With PET-OMAD-S (machine-learned potential), we obtain for Ba2BiTaO6 (space group I4/m) (+2.4% uniaxial strain along [001]) (remark: without LO-TO splitting) a top optical phonon of 737 cm⁻¹.
Calculations on Mo2PtAg (space group Pmm2) (-1% uniaxial strain along [001]) with PBE yield a lattice constant a of 2.752 Å, a lattice constant b of 4.571 Å, a lattice constant c of 5.004 Å, a density of 13.05 g/cm³, a mean distance to the nearest neighbour of 2.750 Å and a shortest distance from Pt to its first shell of neighbours of 2.752 Å.
With MACE-MPA-0+D3(BJ) (machine-learned potential), we obtain for SbAsP2 (space group P1) (remark: without LO-TO splitting) a top optical phonon of 275 cm⁻¹.
With PET-MAD-S 1.6 (machine-learned potential), we obtain for GeSi5 (space group I-4m2) a volume of 21 Å³ per atom.
With PBEsol, we obtain for a sheet of niobium disulfide (at the lattice parameters of MoS2) a density of states within about 0.4 eV of the Fermi level of 0.488 states/eV per atom.
With r2SCAN+D3(BJ), we obtain for beta-indium monoselenide (space group P63/mmc) (remark: without LO-TO splitting) a top optical phonon of 229 cm⁻¹. Experimentally, it has a highest zone-centre phonon of 227 cm⁻¹ (micro-Raman at room temperature).
Calculations on In5PAs2Sb2 (space group R3m) ((0001)-plane biaxial strain: +1.5%) with PBE yield a strain normal to the (0001) plane of -0.836 %.
Calculations on TiZrN2 (space group P-6m2) ((0001)-plane biaxial strain: +0.75%) with PBEsol yield a density of states within about 0.2 eV of the Fermi level of 0.265 states/eV per atom, an energy relative to the unstrained cell of 2.018 meV/atom and a mean in-plane stress, positive in tension of 4.535 GPa.
Calculations on Zn5STe4 (space group R3m) with LAK yield a calculated band gap of 1.1 eV.
With PBE, we obtain for defect chalcopyrite cadmium gallium selenide ((110)-plane biaxial strain: +0.75%) a calculated smallest direct gap of 1.283 eV. As measured, unstrained CdGa2Se4 (thiogallate, I-4) has a smallest direct gap of 2.32 eV (300 K, allowed transition, optical).
With r2SCAN, we obtain for cinnabar mercury telluride ((0001)-plane biaxial strain: +2%) (remark: without LO-TO splitting) a top optical phonon of 181 cm⁻¹. When HgTe (zinc blende, F-43m) is measured, the highest zone-centre phonon is 116 cm⁻¹ (film, 1.5 K, resonant Raman scattering).
With PBE, we obtain for a sheet of SnHfZr2Te8 (in-plane ε_xx = ε_yy = -1.6%) a mean distance to the nearest neighbour of 2.893 Å, a height between the outermost atoms of 3.633 Å, a shortest distance from Sn to its first shell of neighbours of 3.020 Å and a longest distance from Sn to its first shell of neighbours of 3.040 Å.